Task: estimate the PBE result for BiMn2Cl in P3m1, No. 156 (under 3 GPa pressure).
Answer: volumetric strain -8.037 %

Q: What does r²SCAN give for C40 tungsten disilicide (under biaxial strain of +1% in the (11-20) plane)?
A: The ε_⊥ (normal to the (11-20) plane) is -0.491 %.

Q: What does LDA give for HgCs2F4 in I4/mmm, No. 139?
A: The theoretical lowest direct bandgap is 3.457 eV.

Task: estimate the MEAM (force field) result for Ni3FeMn2 in Cmmm, No. 65 (remark: doubtful: it relaxed to a cell whose proportions differ from the given one's by over 8%; without LO-TO splitting).
Answer: highest optical phonon frequency at Γ 280 cm-1

Q: What does PBE+D3(BJ) give for GeSSe in P3m1, No. 156?
A: The formation enthalpy is -0.23 eV per atom.

Q: What does SevenNet-0+D3(BJ) (machine-learned potential) give for YAlO3 (yttrium orthoaluminate) in I4/mcm, No. 140?
A: The volume per atom is 10.1 A^3/atom.
In experiments on YAlO3 (P63/mmc), the volume is 12.34 Å³/atom (diffraction).

Q: What does PBEsol give for ZrPt3Si4 in Pm (+3% biaxial strain in the (001) plane)?
A: The density of states within about 0.2 eV of the Fermi energy is 0.487 states/eV per atom, the strain energy per atom is 9.615 meV per atom and the average in-plane normal stress (+ tensile, − compressive) is 2.607 GPa.

Q: What does MACE-MPA-0 (machine-learned potential) give for AuIn2Sb3 in P-3m1, No. 164 (remark: without LO-TO splitting)?
A: The highest optical phonon frequency at Γ is 119 cm-1.

Q: What does rSCAN give for Sn2Si3Ge5 in I-4m2, No. 119?
A: The theoretical energy band gap is 0.32 eV.

Task: estimate the LDA result for PtCo2Si6 in P-3m1, No. 164.
Answer: theoretical energy band gap 0.00 eV

Task: estimate the r²SCAN result for Mn3SnC in Pm-3m.
Answer: density of states within about 0.2 eV of the Fermi energy 0.770 states/eV per atom, spin polarization around the Fermi energy -50.91 % and maximum local spin moment 2.830 μ_B
Experiment gives Mn3SnC (Pm-3m) an ordered moment of 2.4 μB (cubic antiperovskite, powder, for Mn, neutron diffraction).

Q: What does r²SCAN give for Al2Nb3Ti3C4 in P-3m1, No. 164?
A: The volume per atom is 13.0 A^3/atom.

Task: estimate the PBE result for Ga2PBi in R3m, No. 160 (ε_[0001] = -3%, uniaxial).
Answer: unit-cell parameter a 4.240 angstrom, cell length c 20.36 angstrom, ρ 5.961 g/cm^3, average nearest-neighbour interatomic distance 2.476 angstrom, shortest center-to-vertex distance in the Ga coordination polyhedron 2.352 angstrom and distance from Ga to its farthest first-shell neighbor 2.741 angstrom

Q: What does PBEsol give for HfSnO4 in Cmmm, No. 65?
A: The theoretical lowest direct bandgap is 2.290 eV.

Task: estimate the vdW-DF result for Cu3Sr2O4Br2 in I4/mmm, No. 139.
Answer: net magnetization 0.00 μB/atom

Q: What does PET-OMat-S (machine-learned potential) give for Cd2STe in P3m1 (+2% biaxial strain in the (0001) plane)?
A: The strain energy per atom is 5.335 meV per atom and the average in-plane normal stress (+ tensile, − compressive) is 1.355 GPa.

Task: estimate the r²SCAN result for AuCu3-type YTl3 in Pm-3m (remark: doubtful).
Answer: density of states within about 0.2 eV of the Fermi energy 0.469 states/eV per atom

Q: What does PBE give for InAlNa2Si4O12 in C2, No. 5 (under biaxial strain of +2.4% in the (001) plane)?
A: The volume per atom is 11.7 A^3/atom.

Task: estimate the PBEsol result for SiSn in Cm (-1% uniaxial strain along [010]).
Answer: density of states within about 0.2 eV of the Fermi energy 0.083 states/eV per atom, strain energy per atom 0.815 meV per atom and uniaxial stress (+ tensile, − compressive) -0.927 GPa

Task: estimate the PET-OMat-S (machine-learned potential) result for Nb3TaAs2N2 in Pmm2, No. 25.
Answer: B_0 219 GPa

Q: What does SevenNet-0 (machine-learned potential) give for AlGa2InP4 in Cm, No. 8?
A: The volume per atom is 22.1 A^3/atom.

Task: estimate the PBEsol result for GaInSc2O6 in P-3m1, No. 164.
Answer: theoretical energy band gap 1.91 eV

Q: What does PBE+D3 give for Mg2SiGeN4 in Pc, No. 7 (under biaxial strain of +1.5% in the (010) plane)?
A: The strain energy per atom is 4.763 meV per atom and the average in-plane normal stress (+ tensile, − compressive) is 4.339 GPa.

Task: estimate the HSE06@PBE result for PtZnF6 in R-3, No. 148 (ε_[11-20] = -1%, uniaxial).
Answer: theoretical lowest direct bandgap 4.341 eV